First-principles data

We ran PET-MAD-S 1.6 (machine-learned potential) on trigonal W2ZrC3 [P-3m1] and found that its volume per atom is 11.1 Å^3/atom.
We ran DFT (PBE) on TiIn [Pm-3m] and found that its ΔEf is -0.01 eV/atom.
When InGa2P3 [R3] is calculated with DFT (PBEsol), the volume per atom is 21.8 Å^3/atom.
We ran DFT (PBE) on orthorhombic V3WSi8 [Immm] and found that its density of states N(E) averaged over approximately EF ± 0.4 eV is 0.377 states/eV per atom.
When trigonal Hg2Mg2S3Se [P3m1] is calculated with DFT (PBEsol), the bulk modulus K is 55 GPa.
When OsPb [P213] is calculated with DFT-LDA (remark: doubtful: the gap is so narrow that the bands may be crossed or inverted), the calculated bandgap energy is 0.06 eV.
We ran DFT-LDA on orthorhombic TiTaSiGe [Pmmm] (remark: doubtful: it includes the strain energy of another functional's geometry) and found that its ΔEf is -0.40 eV/atom.
We ran GW (G0W0@PBE) on GaAlAsSb [P3m1] (at 1.5 GPa) and found that its calculated bandgap energy is 0.81 eV.
When cubic CuIn2O4 [Fd-3m] is calculated with DFT-LDA (remark: doubtful: a missing or small moment may come from starting with too little spin, or none), the density of states N(E) averaged over approximately EF ± 0.4 eV is 0.628 states/eV per atom.
When tetragonal ordered Co2Sb0.75As0.25 [P4mm] is calculated with DFT (PBEsol), the density of states N(E) averaged over approximately EF ± 0.4 eV is 1.359 states/eV per atom, the spin polarisation near the Fermi level is -38.69 % and the highest spin magnetic moment among all atomic sites is 1.135 μB.
When orthorhombic Nb2WMoSe8 [Imm2] (biaxially strained by +1% in the (010) plane) is calculated with r²SCAN+rVV10 (remark: doubtful), the density of states N(E) averaged over approximately EF ± 0.4 eV is 0.378 states/eV per atom.
When trigonal HfZr2TaN4 [P3m1] is calculated with DFT-LDA, the density of states N(E) averaged over approximately EF ± 0.4 eV is 0.327 states/eV per atom.
We ran DFT (PBE) on HfIr3Rh3As4 [Amm2] (+1% biaxial strain in the (100) plane) and found that its density of states N(E) averaged over approximately EF ± 0.4 eV is 0.511 states/eV per atom, its strain energy is 1.640 meV per atom and its average in-plane stress (tensile positive) is 1.653 GPa.
When monoclinic Hf2ZrTiS8 [P2/m] (shear strain of +3.38% between the [010] and [001] directions) is calculated with DFT-LDA, the strain energy is 1.224 meV per atom and the shearing stress is 0.573 GPa.
When trigonal MgCdZn2O4 [P3m1] (biaxially strained by -0.5% in the (0001) plane) is calculated with PET-OMAD-S (machine-learned potential), the strain energy is 0.340 meV per atom and the average in-plane stress (tensile positive) is -0.858 GPa.
We ran DFT (PBE) on monoclinic MnFePt2Ni4 [C2/m] (ε_[001] = +0.75%, uniaxial) and found that its density of states N(E) averaged over approximately EF ± 0.2 eV is 0.704 states/eV per atom, its spin polarisation near the Fermi level is -41.91 %, its highest spin magnetic moment among all atomic sites is 3.414 μB, its strain energy is 0.476 meV per atom and its axial stress under uniaxial loading (tensile positive) is 1.929 GPa.
When trigonal ordered CdSe0.5Te0.5 [P3m1] is calculated with DFT (PBEsol), the ΔEf is -0.45 eV/atom.
When Li2AgSb [Cmcm] (+2.4% biaxial strain in the (001) plane, other dimensions held) is calculated with DFT (PBE), the mean nearest-neighbour distance is 2.822 Å, the minimum first-shell distance around Sb is 2.750 Å and the longest Sb–X distance (X = first-shell neighbor) is 3.155 Å.
When orthorhombic CaCr2P2O10 [Fddd] is calculated with PBE+U, the volume per atom is 11.2 Å^3/atom.
We ran vdW-DF-cx on orthorhombic CdPb5S6 [Cmm2] (remark: doubtful: the gap is so narrow that the bands may be inverted) and found that its electron band mass is 0.24 m0.
We ran SCAN on cubic Cr3Si [Pm-3n] (at a pressure of 16 GPa) and found that its density of states N(E) averaged over approximately EF ± 0.2 eV is 0.593 states/eV per atom.
When monoclinic SiGe2P4 [P21/m] is calculated with hybrid DFT (HSE06), the calculated Eg^dir is 0.194 eV.
When monoclinic ordered Mg0.375Zn0.625O [Pm] (Pm-ordered, unlike-pair fraction 42%) is calculated with optB88-vdW, the energy relative to the Pm ordering with 46% unlike pairs is 0.617 meV per atom.
We ran revPBE on ZnAl2O4 spinel [Fd-3m] (biaxially strained by +3% in the (001) plane) and found that its calculated Eg^dir is 3.685 eV.
When α-quartz-type GaAsO4 (biaxially strained by -3% in the (11-20) plane) is calculated with MACE-MPA-0 (machine-learned potential), the volume per atom is 14.5 Å^3/atom. In the lab, unstrained GaAsO4 (P3121) shows a volume of 13.61 Å³/atom (173 K, diffraction).
We ran GFN1-xTB (tight binding) on trigonal Sn2Si6C5Ge3 [P3m1] (shear strain of +3% between the [1-100] and [0001] directions) and found that its density of states N(E) averaged over approximately EF ± 0.4 eV is 0.135 states/eV per atom, its strain energy is -0.181 meV per atom and its shearing stress is 0.062 GPa.
We ran optB86b-vdW on trigonal GaAlPSb [P3m1] and found that its volume per atom is 24.7 Å^3/atom.
When monoclinic WMo3S6Se2 [Pm] (ε_[010] = -1%, uniaxial) is calculated with GW (G0W0@PBE), the calculated Eg^dir is 1.824 eV.
When NiCo5Pd2 [P3m1] (+3% biaxial strain in the (0001) plane, other dimensions held) is calculated with EAM (force field), the strain energy is 25.28 meV per atom and the average in-plane stress (tensile positive) is 10.35 GPa.
We ran DFT (PBEsol) on ZnCdTe2 [P-4m2] and found that its lowest optical phonon frequency at Γ (imaginary shown as negative) is 44.55 cm⁻¹.
We ran DFT (r2SCAN) on InAlSb2 [R3m] (-3% uniaxial strain along [0001]) and found that its electron band mass is 0.14 m0.
When cubic NaPt2 [Fd-3m] (in the unit cell of CaPt2) is calculated with CHGNet 0.3.0 (machine-learned potential) (remark: without LO-TO splitting), the highest phonon wavenumber at q = 0 (without LO–TO splitting) is 161 cm⁻¹.